| crystal | space group | method | V/N [Å³/atom] | measured |
|---|---|---|---|---|
| rhombohedral Ba₃GaH₅Si | R3m, #160 | DFT (r2SCAN) | 20.7 | - |
| tetragonal arsenic(III) oxide (As₂O₃) | P4₁2₁2, #92 | r²SCAN+D4 | 15.8 | As2O3 (P21/c): volume = 16.25 Å³/atom (100 K, diffraction) |